Computed values

GGA-PBEsol run on SnCuAg2 (Pmn2_1, orthorhombic) (remark: doubtful: it includes the strain energy of another functional's geometry) finished: ΔEf = 0.08 eV per atom
rev-vdW-DF2 run on yttrium monochloride (YCl) (R-3m, rhombohedral), two-dimensional crystal, layer count 1 finished: density of electronic states g(E) within roughly 0.2 eV on either side of the Fermi level = 1.628 states/eV per atom
GGA-PBEsol run on In6Au4Rb (P-6m2, hexagonal), neutral Au_In (11-fold site), relative to the pure elements, supercell of 33 atoms finished: defect formation energy = 0.34 eV
DFT-LDA run on Cr2Te3 (R-3), neutral Te interstitial, 30-atom cell, Te-rich finished: defect formation energy = 2.69 eV
PBE+D3(BJ) run on NbTaSe2Te2 (Cm, monoclinic), two-dimensional crystal, layer count 1 finished: average nearest-neighbor distance ⟨dNN⟩ = 2.652 Å, thickness d from the bottommost to the topmost atom = 3.902 Å, a-axis length = 3.474 Å, unit cell dimension b = 6.137 Å
GGA-PBEsol run on AlSc2N3 (P-3m1, trigonal), neutral Va_N (next to 6 Sc), relative to the pure elements, supercell of 24 atoms finished: defect formation energy = 4.21 eV
GGA-PBEsol run on AlGaPSb (R3m, rhombohedral), Ge_P, on 1 of 7 sublattice sites finished: a-axis length = 4.075 Å, cell parameter along the c axis = 20.40 Å, avg. dopant–NN distance (4 neighbors) = 2.457 Å, volume change per atom = 0.564 %
HSE06@PBE run on Ta2O5 (Cmmm), (010) surface, 19.7 Å film finished: conduction band minimum below the vacuum level = 4.05 eV [expt.: Ta2O5 (phase not stated): electron affinity 3.3 eV]
GGA-PBE run on Si2SeS3 (C2, monoclinic) finished: mean interatomic distance between sulfur and its 2 nearest neighbouring atoms = 2.157 Å, mean interatomic distance between selenium and its 2 nearest neighbouring atoms = 2.300 Å
r²SCANh run on BaBiO2Cl (Cmcm), (100) surface, 11.6 Å film finished: calculated minimum direct energy gap = 3.060 eV [expt.: bulk BaBiO2Cl (Cmcm): band gap 3.71 eV (powder, UV-vis diffuse reflectance)]
B3LYP run on 3C-carborundum (F-43m, cubic) finished: calculated E_gap = 3.08 eV [expt.: band gap 2.39 eV (3C, 298 K)]
GGA-PBE run on AlGa2PAs2 (P3m1, trigonal) (remark: doubtful: it includes the strain energy of another functional's geometry) finished: ΔEf = -0.40 eV per atom
HSE06@PBE run on chalcopyrite cadmium germanium diphosphide(110) surface (I-42d, tetragonal), thickness t = 8.1 Å finished: conduction band minimum below the vacuum level = 4.21 eV [expt.: CdGeP2 (chalcopyrite, I-42d): electron affinity 3.98 eV]
HSE06@PBE run on SrCaF4(11-20) surface (R-3m, rhombohedral), thickness t = 7.9 Å finished: ionisation energy = 8.46 eV
r²SCAN run on Sn2S3Te (R-3m), P substituting for S, 1 in 12 (remark: doubtful: it includes the strain energy of another functional's geometry) finished: ΔE_sub = 1.96 eV
r²SCAN run on WTiN2 (Pmm2, orthorhombic), neutral Ti_W, 32 atoms/cell finished: average outward movement of the atoms coordinating the defect site = 0.012 Å, maximum atomic displacement in the host lattice = 0.028 Å
GGA-PBEsol run on Cd4Te3Se (P63mc) finished: mixing energy relative to CdTe and CdSe in the P63mc structure = 6.527 meV atom⁻¹
DFT-LDA run on Co (Fm-3m), (001) surface, 3.5 Å film (remark: doubtful: it includes the strain energy of another functional's geometry) finished: surface energy σ = 3.16 J m-2 [expt.: Co (Fm-3m): mean surface energy 2.282 J/m² (high temperature, near melting point)]
GGA-PBEsol run on Nb2OSi (C2, monoclinic) finished: mean atomic volume = 13.6 A^3/atom
GGA-PBEsol run on CoTi(110) surface (Pm-3m, cubic), thickness t = 8.3 Å finished: WF = 4.15 eV
PET-OMAD-S (machine-learned potential) run on Al2RuNb (I-4m2, tetragonal) finished: ΔEf = -0.35 eV per atom
GGA-PBE run on nickel disulphide (NiS2) (Pnma, orthorhombic) finished: ΔEf = -0.21 eV per atom [expt.: NiS2 (Pa-3): formation enthalpy -131.4 kJ/mol (298 K)]
GGA-PBEsol run on Ni4PtFe5(110) surface (P4/mmm, tetragonal), thickness t = 7.2 Å finished: magnetic moment = 1.69 μ_B/atom
GGA-PBE run on ScGa2Al3N6 (C2/m) finished: density ρ = 5.141 g/cm³, average nearest-neighbor distance ⟨dNN⟩ = 2.052 Å, a-axis length = 5.152 Å, unit cell dimension b = 8.943 Å, cell parameter along the c axis = 5.184 Å, conventional unit-cell parameter β = 109.1 degrees
DFT-LDA run on MoWTaP3 (P3m1, trigonal), neutral O_i, relative to the pure elements, supercell of 24 atoms finished: defect formation energy = 1.03 eV
GGA-PBEsol run on AlGaO3 (R3, rhombohedral) finished: C44 = 81.22 GPa
GGA-PBE run on TiHf2N3 (P-3m1, trigonal), neutral Va_N (site 1 of 4), 48 atoms/cell finished: average outward movement of the atoms coordinating the defect site = 0.103 Å, maximum atomic displacement in the host lattice = 0.103 Å
PBE+D3 run on BiSb3Se3Te3 (Pm, monoclinic), two-dimensional crystal, 3 ML (remark: doubtful) finished: conduction band minimum below the vacuum level = 4.23 eV
DFT-LDA run on MoP (P-6m2), (11-20) surface, 9.6 Å film finished: average nearest-neighbor distance ⟨dNN⟩ = 2.391 Å, separation of the film's two opposite outermost atomic planes = 8.223 Å, minimum interatomic distance = 2.346 Å
GGA-PBEsol run on low cristobalite (silicon(IV) oxide), neutral Cu_i, 24 atoms/cell finished: total spin magnetic moment of the cell = 0.925 Bohr magnetons, largest atomic spin magnetic moment = 0.271 Bohr magnetons
PET-MAD-S 1.6 (machine-learned potential) run on WTaHf3C5 (Imm2, orthorhombic) finished: bulk modulus B0 = 255 GPa
HSE06@PBE run on Al2GaAs3 (Imm2), (010) surface, 6.1 Å film finished: calculated E_gap = 0.98 eV